According to WC, HgZn5Se6 (Pm) (remark: doubtful: it includes the strain energy of another functional's geometry) has a formation energy per atom of -0.58 eV per atom.
According to rev-vdW-DF2, a neutral vacant Se site (Va_Se) (next to 3 Ge and 3 Sb) in GeSb2Se2Te2 (R3m) (relative to the pure elements, supercell of 28 atoms) has an E_form of 1.87 eV.
As measured, bulk MgTe (β, wurtzite, P63mc) has a band gap of 3.49 eV (direct). At the HSE06@PBE level, the (10-10) surface of wurtzite MgTe (P63mc) (4.0 Å film) shows a calculated energy band gap of 3.60 eV.
At the optB88-vdW level, ordered Ge0.5Si0.5O2(010) surface (Cmmm) (12.3 Å thick) (remark: doubtful: it includes the strain energy of another functional's geometry) shows a γ_surf of 1.30 J/m2.
According to GGA-PBE, neutral antisite P on the As sublattice (P_As) (site 2 of 5) in In6PAs5 (P3m1) (relative to the pure elements, supercell of 36 atoms) has an E_form of 0.00 eV.
According to GGA-PBEsol, ordered TaAs0.5P0.5(010) surface (Imm2) (5.1 Å thick) has a density of states within about 0.2 eV of the Fermi energy of 0.942 states/eV per atom.
At the r2SCAN+D4 level, a 2D sheet of LiO4I (I41/a) (2-layer) shows an electron affinity of 6.26 eV.
In experiments on MgO (Fm-3m), the mean surface energy is 1 J/m² (298 K). At the GGA-PBEsol level, MgO(110) surface (Fm-3m) (4.5 Å thick) (remark: doubtful: it includes the strain energy of another functional's geometry) shows a γ_surf of 2.67 J/m2.
At the LDA+U level, the (001) surface of VF2 (P42/mnm) (8.2 Å film) shows an electron affinity of 2.45 eV.
In the lab, NaS2 (I-42d) shows a = 9.596, c = 11.788 Å (tetragonal) and a density of 2.08 g/cm³. At the GGA-PBE level, NaS2 (I-42d) shows a unit cell dimension a of 9.687 Å, a cell parameter along the c axis of 11.94 Å, a crystal density of 2.066 g/cm3, a mean NN distance of 2.349 Å and a minimum nearest-neighbour distance of 2.076 Å.
According to GGA-PBEsol, w-BN(11-20) surface (P63mc) (12.7 Å thick) has a valence band maximum below the vacuum level of 6.72 eV.
At the PW91 level, Cu replacing Zn (Cu_Zn) in ilmenite ZnSnO3 (25% Cu-doped) shows a total spin moment per cell of 1 μ_B and a largest on-site spin moment of 0.599 μ_B.
When undoped LiMgN (alloy, Fm-3m) is measured, the band gap is 3.3 eV. At the PBEsol+D3(BJ) level, a neutral H interstitial in LiMgN (Pnma) (24-atom cell) shows a calculated widest gap in the density of states around EF of 1.985 eV and a calculated highest occupied to lowest unoccupied eigenvalue gap of 0.000 eV.
According to GGA-PBE, Ba3In2Sb4 (C2/m) has a calculated energy band gap of 0.00 eV.
At the GGA-PBE level, As substituting for Si in NbWCSi (Pmm2) (1 in 8) shows a density of states within about 0.4 eV of the Fermi energy of 0.430 states/eV per atom.
Experimentally, SrS (Fm-3m) has a volume of 27.26 Å³/atom (diffraction). At the PET-OMAD-S (machine-learned potential) level, rocksalt SrS (Fm-3m) shows a V/N of 26.6 Å³/atom.